First-principles data

We ran r²SCAN on hexagonal B$_{2}$LuRh$_{3}$ in P6/mmm and found that its shear modulus G is 116 GPa and its Young's modulus (Y) is 297 GPa.
We ran HSE on monoclinic Ag$_{4}$S$_{7}$Si$_{2}$Zn in Cc and found that its theoretical band gap E$_{g}$ is 2.5 eV.
We ran HSE06+D3 on tetragonal AgAl$_{2}$CuTe$_{4}$ in I$\bar{4}$ and found that its theoretical band gap E$_{g}$ is 2.3 eV.
When monoclinic B$_{4}$Ba$_{4}$CaLiO$_{28}$Si$_{8}$ in Cm is calculated with PBE0 (remark: the magnetic order is undecided), the largest site-resolved magnetic moment is 0.52 μ_B and the μ$_{0M}$ is 0.02 T.
We ran r²SCAN+rVV10 on monoclinic HNaS in P2$_{1}$/m and found that its volume per atom is 17 Å³/atom.
When triclinic Ba$_{7}$O$_{32}$Sr$_{8}$Ta in P1 is calculated with r²SCAN, the volume per atom is 16 Å³/atom.
We ran r²SCAN on tetragonal AgAsIn$_{2}$Te$_{2}$ in I$\bar{4}$m2 and found that its volume per atom is 32 Å³/atom.
We ran r²SCAN (on a learned potential's structures, which DFT didn't relax again where its forces were small, with any size correction from that potential's own relaxations) on tetragonal O$_{6}$SnTi$_{2}$ in P4$_{2}$/mnm (ion: O, by: vacancy, directions: 1) and found that its migration energy for vacancy-mediated O diffusion along the most favorable pathway is 1.17 eV.
When TbCu2In in Fm-3m is calculated with r²SCAN, the adsorption energy of H$_{2}$O calculated with the r²SCAN functional is -0.96 eV, the adsorption energy of NH$_{3}$ calculated with the r²SCAN functional is -1.12 eV and the E$_{ads}$(H$_{2}$O) − E$_{ads}$(NH$_{3}$) (r2SCAN) is 0.169 eV.
When cubic Al$_{3}$As$_{4}$Ga in P$\bar{4}$3m is calculated with r²SCAN, the magnetic moment per atom is 0.0 μB/atom.
We ran r²SCAN on rhombohedral Al$_{3}$Pd$_{4}$Si in R3 and found that its elongation of the Wulff shape is 1.06, its flatness of the equilibrium crystal habit is 1, its fraction of the Wulff shape covered by the predominant {hkl} family is 28 %, its weighted surface energy of the Wulff shape is 1.49 J/m², its ΔE$_{f}$ (5 nm particle) is -0.651 eV per atom and its sphericity of the Wulff shape is 0.94.
When orthorhombic Ba$_{4}$O$_{10}$Ti$_{3}$ in Fmm2 is calculated with r²SCAN+rVV10, the volume per atom is 14 Å³/atom.
We ran RPBE on the (101) tetragonal AlCuS$_{4}$Zn$_{2}$ surface in I$\bar{4}$2m (remark: on (101), next to Cu, S and Zn) and found that its RPBE dissociative adsorption energy of H$_{2}$ (adjacent fragments) is 0.07 eV.
We ran r²SCAN on Ge2TeSe in R-3m and found that its E$_{f}$ is -0.1 eV per atom.
When the (010) orthorhombic CuLa$_{2}$O$_{4}$ surface in Cmce is calculated with r²SCAN (remark: on (010), next to La and O), the E$_{a}$(H$_{2}$* dissociation, r2SCAN) is 0.12 eV, the transition-state (TS) energy for H$_{2}$ splitting at the r2SCAN level is -0.05 eV and the final-state energy for H$_{2}$ dissociation onto adjacent sites (r2SCAN) is -0.33 eV.
We ran r²SCAN on the (31$\bar{2}$) monoclinic Ca$_{4}$MnO$_{5}$ surface in C2/m and found that its r2SCAN E$_{ads}$(H$_{2}$, molecular) is -0.07 eV.
When the (10-10) surface of BaAg5 in P6/mmm is calculated with RPBE, the RPBE E$_{ads}$(N$_{2}$, molecular) is -0.09 eV.
We ran r²SCAN+rVV10 on monoclinic MoO$_{8}$Rb$_{2}$ in P2$_{1}$/c and found that its electron density-of-states effective mass is 11.62 m0, its m*$_{DOS}$,h is 12.45 m0, its minimum energy separation to the next conduction band for states near the CBM is 0.00 eV, its minimum directional electron effective mass is 14.98 m0, its energy separation between the CBM and the opposite-spin conduction band edge is 0.00 eV and its splitting between the lowest and next conduction bands at the conduction band minimum is 0.03 eV.
We ran r²SCAN on a neutral N vacancy in HfMoN2 in P63/mmc and found that its net moment change per monovacancy (ΔM$_{vac}$) is 0.00 μ_B.
We ran r²SCAN on Ca2Ir3O8 in C2/m and found that its theoretical direct band gap is 0.38 eV.
We ran r²SCAN+rVV10 on Tb3NS3 in Pnma and found that its volume per atom is 21 Å³/atom.
We ran r²SCAN on the (30$\bar{1}$) monoclinic BiLu$_{12}$O$_{28}$Sb$_{3}$ surface in C2/m and found that its surface energy γ is 1.0 J/m².
When the Br$_\text{i}$ defect in tetragonal Cd$_{4}$MgSe$_{5}$ in I$\bar{4}$ is calculated with the study of a defect (r²SCAN+rVV10, against HSE06's band edges, with one trapped carrier's self-interaction removed), the defect formation energy for a midgap Fermi level, minimized over the allowed atomic chemical potentials is 2.11 eV and the interstitial formation energy at mid-gap (elemental reference) is 0.99 eV.
We ran an estimate of Ce³⁺'s light (PBEsol ΔSCF and a learned potential's force constants, scaled to measurement) on orthorhombic Ga$_{2}$O$_{5}$Sr$_{2}$ in Pbca and found that its estimated E$_{em}$ (Ce³⁺, 5d→4f) is 2.95 eV.